First-principles data

Formula  Symmetry  Case  Theory  Remark  B_0 [GPa]  lab value
orthorhombic Ge9Sn  Imm2  -  GFN1-xTB (tight binding)  -  69  -
ScYN2  P4/mmm  -  GGA-PBE  -  176  -
monoclinic Hf3Si5C4Ge4  Pm  -  PET-OMAD-S (machine-learned potential)  -  120  -
tetragonal Cd4SeTe3  P-4m2  in the unit cell of Hg4SeTe3  MACE-MPA-0 (machine-learned potential)  -  32  -
MnFeNi2  Cmmm  -  PET-OMat-S (machine-learned potential)  -  96  -
rhombohedral Nb3V2CN4  R-3m  -  PET-OMat-S (machine-learned potential)  -  275  -
tetragonal Sr2ZrRuO6  P4/mmm  -  SevenNet-0 (machine-learned potential)  -  150  -
cubic Ta (tantalum metal)  Im-3m  -  GGA-PBEsol  -  211  bulk modulus = 192 GPa (bcc, single crystal, 300 K, adiabatic)
tetragonal HfTi2MoN4  P4/mmm  -  MACE-MPA-0 (machine-learned potential)  -  254  -
cubic BaTaO3  Pm-3m  -  GGA-PBE  -  180  -
hexagonal NiSi (nickel monosilicide)  P6_3/mmc  relaxed from the NiAs structure type  GFN1-xTB (tight binding)  -  90  NiSi (Pnma): bulk modulus = 165 GPa (powder, 300 K, synchrotron X-ray diffraction in a diamond anvil cell)
tetragonal zirconium oxide  -  -  GGA-PBE  -  166  ZrO2 (P21/c): bulk modulus = 187 GPa (single crystal, average of single-crystal elastic constants from Brillouin scattering)
Pd  Fm-3m  -  GFN1-xTB (tight binding)  -  150  bulk modulus = 180.8 GPa (fcc)
wurtzite zinc telluride  P6_3mc  -  GGA-PBEsol  -  50  ZnTe (F-43m): bulk modulus = 51 GPa
anti-Ruddlesden-Popper Ca4P2O  -  -  PET-OMat-S (machine-learned potential)  -  62  -
tetragonal NbN (niobium mononitride)  I4_1md  -  GGA-PBE  -  314  NbN (hexagonal epsilon, P63/mmc): bulk modulus = 373 GPa (ceramic, 300 K, ultrasonic measurements)
tetragonal SrPbO2  P4/mmm  -  GGA-PBEsol  -  98  -
rock-salt PbSe  Fm-3m  -  rev-vdW-DF2  -  50  bulk modulus = 47.7 GPa (cubic, from elastic constants)
tetragonal Al2AsSb  P-4m2  -  GGA-PBE  -  56  -
WNiSi2  P4/mmm  -  MACE-MPA-0 (machine-learned potential)  -  252  -
orthorhombic Ag5NiSn2  Pmm2  -  SevenNet-l3i5 (machine-learned potential)  -  93  -
La3Sn  Pm-3m  -  LDA  -  51  -
trigonal Pb3HfZr2O9  P3m1  -  SevenNet-l3i5 (machine-learned potential)  -  116  -
rhombohedral ZrTaC  R3m  -  SevenNet-0 (machine-learned potential)  -  194  -
FeVN2  R-3m  -  MACE-MPA-0 (machine-learned potential)  doubtful: it relaxed to a cell whose proportions differ from the given one's by over 8%  269  -
B2 TaMo  -  in the unit cell of WMo  PET-MAD-S 1.6 (machine-learned potential)  -  214  -
rhombohedral Sc3GaN4  R-3m  in the unit cell of Sc3InN4  GGA-PBEsol  -  157  -
BaCaAl8  C2/m  -  PET-OMAD-S (machine-learned potential)  doubtful  52  -
monoclinic Hf5C2N3  C2/m  -  MACE-MPA-0 (machine-learned potential)  -  289  -
monoclinic CoPdNi2Ge4  Pm  -  MACE-MPA-0 (machine-learned potential)  -  126  -
monoclinic Cu2In2SeS3  C2  -  r²SCAN  -  70  -
tetragonal tungsten silicide  -  -  GGA-PBEsol  -  233  bulk modulus = 222 GPa